First-principles data

* A15 SiV$_3$: vdW-DF2 mean atomic volume 13.6 Å3/atom [lab value: volume = 13.24 Å³/atom (diffraction)]
* TiBe12 in I4/mmm: HSE06+D3 unit-cell parameter a 7.169 Å, lattice parameter c 4.041 Å [lab value: a = 7.35, c = 4.19 Å (powder diffraction)]
* antifluorite Mg$_2$Si: revPBE+D3 electronic dielectric constant 14.3 [lab value: electronic permittivity = 13.3]
* CdGe$_2$Na$_2$Se$_6$ in Cc, using the r2SCAN-rVV10 relaxed structure: B3LYP (remark: it relaxed far from the starting structure) calculated minimum direct energy gap 2.72 eV
* monoclinic KLuO$_8$W$_2$: B3LYP (remark: the highest polar mode's) ω$_{TO}$(Γ) 928 cm-1
* KBO2 in R-3c: r2SCAN unit-cell parameter a 12.746 Å, lattice parameter c 7.236 Å [lab value: a = 12.79, c = 7.33 Å]
* F$_2$Pb in Fm$\bar{3}$m, based on the r2SCAN crystal structure: AFQMC, under hydrostatic pressure (remark: in a supercell of 6 atoms, carried to the infinite crystal by the RPA) bulk elastic modulus 81 GPa [lab value: bulk modulus = 60.7 GPa (β)]
* Al$_2$Fe$_3$Si$_4$ in Cmcm: MS2 mean atomic volume 12.2 Å3/atom [lab value: volume = 12.81 Å³/atom (293 K, diffraction)]
* beta-K$_2$O$_4$S: AM05 modulus of elasticity in shear (isotropic) 12.1 GPa, aggregate Young's modulus 31.1 GPa, isotropic Poisson's ratio 0.291, elastic stiffness constant C$_{11}$ 45.1 GPa, elastic stiffness constant C$_{12}$ 16.4 GPa, elastic stiffness constant C$_{13}$ 15.1 GPa [lab value: shear modulus = 17.4 GPa, Young's modulus = 44.1 GPa, Poisson's ratio = 0.27]
* galena (PbS) in Fm-3m: vdW-DF3-opt2 ω$_{TO}$(Γ) 69.2 cm-1 [lab value: zone-centre TO phonon = 70 cm⁻¹ (far-infrared spectroscopy)]
* CsO$_6$Os$_2$ in Fd$\bar{3}$m: revPBE+D3 E$_{form}$ -1.13 eV atom⁻¹
* K$_2$O$_3$Si in P2$_1$/c: optB88-vdW mean atomic volume 16.7 Å3/atom [lab value: volume = 16.80 Å³/atom (diffraction)]
* AsNb$_2$Rb$_3$Se$_{11}$ in Cc: vdW-DF-cx unit-cell parameter a 14.953 Å, lattice parameter b 13.231 Å, lattice parameter c 9.948 Å, beta 98.98 degrees
* AlB2-type B$_2$Ti: optB86b-vdW E$_{form}$ -1.10 eV atom⁻¹ [lab value: formation enthalpy = -321.9 kJ/mol, or -1.112 eV/atom (298 K, electromotive force)]
* InRbS$_2$ in C2/c: r²SCAN+D4 E$_{form}$ -1.17 eV atom⁻¹
* kyawthuite (BiO$_4$Sb): B3LYP calculated minimum direct energy gap 4.24 eV